## AgLiIn2Se4 [I-4], on the lattice of NaLiIn2Se4
r2SCAN results
remark: doubtful
static k value: 9.8

## LaZnGe3 [I-4m2]
PBEsol results
density: 6.816 g/cc
average distance from each atom to its closest neighbor: 2.739 Å
a: 4.329 Å
cell parameter along the c axis: 10.97 Å
average distance from the Ge site to its first coordination shell: 2.604 Å

## ordered Ba0.5Sr0.5Ni2 [Immm]
SG4 results
remark: doubtful: the average over energy may be far from the value at the Fermi level itself, and can even change the other way
near-Fermi-level density of states (DOS, window half-width ≈ 0.2 eV): 1.298 states/eV per atom

## LaCu2Zn2 [I4/mmm]
HSE06 results
softest optical mode frequency at q = 0 (negative if unstable): 94.65 cm-1

## Cs2NaZnF6 [Fm-3m], at 16 GPa
HSEsol results
softest optical mode frequency at q = 0 (negative if unstable): -553.6 cm-1

## Ta3Ru2In3 [P-62m]
PBEsol results
remark: doubtful
ab-plane electron-phonon resistivity at 300 K: 259.4 uOhm cm
ρc (phonon-limited, 300 K): 119.1 uOhm cm
total EPC strength λ: 0.783
mean free path of electrons at 300 K: 3.441 nm

## SrSi2-type barium disilicide, +1.5% axial strain in the [001] direction
SevenNet-l3i5 (machine-learned potential) results
V/N: 25.9 Å3/atom
experiment: unstrained BaSi2 (P-3m1): volume 25.20 Å³/atom (diffraction)

## calcium hydride (CaH2) [Fm-3m]
LDA results
V/N: 12.4 Å3/atom
experiment: CaH2 (Pnma): volume 12.23 Å³/atom (293 K, diffraction)

## rock salt zinc oxide [Fm-3m], -1% axial strain in the [111] direction
r2SCAN results
static k value: 23.8
experiment: unstrained ZnO (P63mc): static permittivity 9 (300 K, bulk material)

## Rb2SeCl4I2 [I4/m]
PBEsol results
second-order elastic constant C33: 9.87 GPa
second-order elastic constant C44: 1.35 GPa
ν_VRH: 0.380

## Sr2PbSnO6 [P21/c], P = 8 GPa
HSE06 results
softest optical mode frequency at q = 0 (negative if unstable): 88.46 cm-1

## cesium calcium chloride (CsCaCl3) [P4/mbm]
GW (G0W0@r²SCAN) results
calculated electronic band gap: 8.25 eV

## PbZnSSe [P3m1]
PBEsol results
remark: without LO-TO splitting
top zone-centre optical mode: 319 cm-1

## CaZrPbO5 [P-1], +1.2% axial strain in the [100] direction
PBEsol results
calculated Eg^dir: 1.628 eV

## Zr3C2P [P63/mmc]
PBEsol results
formation energy per atom: -1.11 eV atom⁻¹

## half-Heusler ZrPdGe
PBEsol results
remark: doubtful
average electronic part of the relative permittivity: 19.13
n∞ (orientational average): 4.374